Hf4N5 [C2/m] by r²SCAN => volume per atom 12.7 Å^3/atom
Os2Zn2B [Cmcm, no. 63] by r²SCAN => volume per atom 12.6 Å^3/atom
Zr10Sn5Bi3 [P-62m, no. 189] by r2SCAN+rVV10 => volume per atom 22.5 Å^3/atom
Nb54S [P4/mmm, no. 123], NSP calculation by r²SCAN => volume per atom 18.1 Å^3/atom
rhombohedral Ca3SiO5 [R3m] by r²SCAN => volume per atom 13.6 Å^3/atom [experimental value: volume = 13.10 Å³/atom (diffraction)]
ordered Zr0.5Ti0.5Ni [Amm2, no. 38] by r²SCAN => volume per atom 15.1 Å^3/atom
paolovite (Pd2Sn), NSP calculation by r²SCAN => volume per atom 17.1 Å^3/atom
Re4As6Se3 [R3m] by r2SCAN+rVV10 => volume per atom 19.2 Å^3/atom
Nb3GaN [Cmcm, no. 63] by r²SCAN => volume per atom 14.5 Å^3/atom
AgRhTe4 [P2/m, no. 10] by r²SCAN => volume per atom 27.1 Å^3/atom
BaNi2F6 [P-31m, no. 162] by r2SCAN+U => volume per atom 15.2 Å^3/atom
PrTa3O9 [P21/m] by r²SCAN => volume per atom 13.0 Å^3/atom [experimental value: volume = 12.88 Å³/atom (diffraction)]
CoSi4 [I4/mmm, no. 139] by GGA-PBEsol => volume per atom 13.8 Å^3/atom
ordered Hg0.5Cd1.5Pb [R-3m, no. 166] by r²SCAN => volume per atom 25.4 Å^3/atom
Sr7CoRh8Te8O48 [P1, no. 1] by HSE06 => volume per atom 13.9 Å^3/atom
Cs8Sm7ScGe8Se32 [P1] by HSEsol => volume per atom 30.6 Å^3/atom
BaSm5Al3Si9ON20 [P1, no. 1] by r²SCAN => volume per atom 12.3 Å^3/atom
ScSeF [Cmcm, no. 63] by r²SCAN => volume per atom 18.3 Å^3/atom
ordered Sc0.125Al0.875N [Cm, no. 8] by HSE06 => volume per atom 10.8 Å^3/atom
Zn2Sn2Sb3P [C2, no. 5] by r²SCAN => volume per atom 29.0 Å^3/atom
Y6In2O [Fm-3m] by GGA-PBEsol => volume per atom 24.3 Å^3/atom
Ba3Si6O9N4 [P3] by r²SCAN => volume per atom 14.1 Å^3/atom
SrPo [P1, no. 1], NSP calculation by r²SCAN => volume per atom 41.2 Å^3/atom [experimental value: SrPo (Fm-3m): volume = 39.23 Å³/atom (diffraction)]
Mg3SnV16O36 [I4, no. 79] by r2SCAN+U => volume per atom 11.6 Å^3/atom